Bi<sub>2</sub>AsSe [R-3m], neutral bismuth vacancy, 28-atom cell; LDA; density of states within about 0.4 eV of the Fermi level 0.419 states/eV per atom
Mn<sub>3</sub>Fe<sub>3</sub>PtNi [P4mm]; PBEsol; volume 11.1 Å³/atom
CsNa2TaS4 [I-42m]; PBEsol; formation energy -1.18 eV/atom
bismuth tantalate [Cm], (010) slab, 5.9 Å film; HSE06; computed smallest direct gap 4.780 eV [expt.: bulk BiTaO4 (P-1): band gap = 2.77 eV (powder, UV-visible diffuse reflectance)]
Ti<sub>2</sub>Rh [I4/mmm]; r2SCAN; density of states within about 0.4 eV of the Fermi level 0.566 states/eV per atom
Ta4NbC4 [I4/m]; PBEsol; elastic constant C33 660.7 GPa; elastic constant C44 149.6 GPa; Poisson's ratio (Hill average) 0.235; longitudinal speed of sound in a polycrystal 6.339 km/s; transverse speed of sound in a polycrystal 3.731 km/s; elastic Debye temperature 538.3 K
Cu2MnGeS4 [Pmn21]; r2SCAN; largest spin moment on one atom 4.306 μB [expt.: ordered moment = 4.3 μB (for Mn, neutron diffraction)]
Pt<sub>3</sub>Ag<sub>2</sub>Cu<sub>2</sub> [P-1]; HSE06; computed band gap 0.00 eV
CsI4Tl [P2_1/c]; r2SCAN; lattice constant a 7.466 Å; lattice constant b 19.05 Å; lattice constant c 8.671 Å; β of the conventional cell 105.3 °
alpha-Y2Si2O7 [P-1], neutral O vacancy (site 10 of 14), 44-atom cell, from the pure elements; mBEEF; formation energy 6.37 eV
TaAl [I4<sub>1</sub>/amd]; r2SCAN; volume 16.7 Å³/atom
Pb<sub>2</sub>CoTeO<sub>6</sub> [C2/m]; r2SCAN+rVV10; computed widest gap near the Fermi level 1.328 eV; computed gap between filled and empty levels 1.328 eV
Cr<sub>3</sub>Mo<sub>3</sub>Ge<sub>2</sub> [R32]; r2SCAN; density of states within about 0.4 eV of the Fermi level 0.656 states/eV per atom
NbSeSI<sub>2</sub> [P-1]; LDA; electron effective mass 1.14 m_e
In<sub>2</sub>SiO<sub>5</sub> [P-1], magnesium on the indium site (site 4 of 4), 1 in 8; PBEsol; substitution energy -0.35 eV
YWN<sub>3</sub> [Cmcm], (001) slab, 12.0 Å film; r2SCAN; ionization potential 6.61 eV